Calculated properties

PbVO4 (space group I41/amd)
functional: r²SCAN
net magnetic moment μ: 0.0 Bohr magnetons per atom

orthorhombic K3Ba2Bi3 (space group #69)
functional: r²SCAN+rVV10
mass density: 4.93 g/cc
cohesive energy E_c: 2.63 eV atom⁻¹

TiSb2 (space group I4/mcm), element: Sb
functional: PBEsol, harmonic
lowest Γ-point optical phonon frequency (PBEsol, negative if imaginary): 88 cm^-1
GGA-PBEsol frequency of the top Gamma-point phonon excluding the LO shift: 288 cm^-1
PBEsol frequency of the softest cell-doubling mode (negative values denote imaginary modes): 74 cm^-1
largest imaginary phonon frequency from PBEsol (shown as negative, 0 if none): 0 cm^-1
maximum lattice vibrational frequency at the PBEsol level: 288 cm^-1
average phonon wavenumber in GGA-PBEsol: 158 cm^-1

trigonal RbBe2F5 (space group #150)
functional: r²SCAN
ion-clamped dielectric constant: 1.81
lowest optical phonon frequency at Γ: 26 cm^-1
highest Γ-point phonon frequency including LO–TO splitting: 1029 cm^-1

orthorhombic NOF (space group #19)
functional: r²SCAN+D4
V/N: 14 Å^3/atom

alpha-MoSi2
functional: r²SCAN
V/N: 13 Å^3/atom
expt.: volume = 13.42 Å³/atom (diffraction)

trigonal Rb2K2Nb2O7 (space group #164), gap: G0W0
functional: the Bethe-Salpeter equation (on r²SCAN's bands, from G0W0's gap)
computed E_opt (lowest bright exciton, QP gap from G0W0): 4.69 eV

monoclinic VO2F (space group #9)
functional: LDA
mass density: 3.70 g/cc